compound  space group  system  expt.  method  remark  result
intermetallic GdPt$_4$In  #216  +0.75% (001) biaxial strain  -  CHGNet 0.3.0 (machine-learned potential)  -  volume 19 Å³/atom
Li3Au  Fm-3m  -  -  PBE+D3  -  density of states within about 0.2 eV of the Fermi level 0.304 states/eV per atom; mean Fermi velocity 7.693 10⁵ m/s
sodium rubidium bismuth iodide (Na2RbBiI6)  Fm-3m  -  -  SevenNet-0 (machine-learned potential)  without LO-TO splitting  highest zone-center phonon 128 cm-1
intermetallic TiRuIrAl  #99  +1.5% [001] uniaxial strain  -  PBEsol  -  volume 14 Å³/atom
titanium platinum germanide TiPtGe  #216  using the HfPtGe cell parameters  -  GW (G0W0 from PBE)  -  calculated smallest direct gap 1.878 eV
L12-ordered Ni$_3$Co  -  -  Ni3Co (Fm-3m): ordered moment = 1.9 μB (for Co, neutron diffraction)  r²SCAN  -  elastic constant C12 197.9 GPa; elastic constant C44 104.3 GPa; largest spin moment on one atom 1.981 μB; Poisson's ratio (Hill average) 0.356; longitudinal speed of sound in a polycrystal 5.903 km/s; transverse speed of sound in a polycrystal 2.792 km/s
ordered ZnS$_{0.75}$Se$_{0.25}$  #6  +0.75% [001] uniaxial strain  -  r²SCAN  -  lattice constant a 6.315 Å; lattice constant b 3.841 Å; lattice constant c 6.724 Å; density 4.445 g/cm³; mean distance to the nearest neighbour 2.347 Å; shortest distance from S to its first shell of neighbours 2.323 Å
intermetallic TlGaBi$_2$  #123  -1.6% [100] uniaxial strain  -  PBEsol  -  lattice constant c 4.984 Å; density 10.34 g/cm³; mean distance to the nearest neighbour 3.340 Å; shortest distance from Bi to its first shell of neighbours 3.340 Å; longest distance from Bi to its first shell of neighbours 3.462 Å; mean transverse strain 0.821 %
intermetallic AuCuSn$_2$  #162  -  -  r2SCAN+D3(BJ)  -  calculated band gap 0.0 eV
zinc indium gallium oxide Zn$_2$InGaO$_5$  #194  -1.5% (0001) biaxial strain  unstrained Zn2InGaO5 (P63/mmc): electron mass = 0.2 m_e (Seebeck coefficient against carrier density)  PBEsol  -  electron effective mass 0.19 m_e
Bi3Te2S  P-3m1  -  -  r2SCAN+D3(BJ)-ATM  -  formation energy -0.2 eV/atom
magnesium cadmium mercury sulfide MgCdHgS$_3$  #156  -  -  PBEsol  -  electron effective mass 0.10 m_e
tantalum niobium silicide Ta$_2$NbSi$_6$  #21  +1.6% (001) biaxial strain  -  PBE  -  volume 15 Å³/atom
HfPbSi2O8  I-4m2  -  -  PBE  -  formation energy -2.4 eV/atom
Li2I3  R-3c  at 4 GPa  -  CHGNet 0.3.0 (machine-learned potential)  -  volume 27 Å³/atom
Mn$_3$O$_4$ (manganomanganic oxide)  #43  -  Mn3O4 (I41/amd): formation enthalpy = -2.05 eV/atom (298 K)  r²SCAN  doubtful: it includes the strain energy of another functional's geometry  formation energy -2.0 eV/atom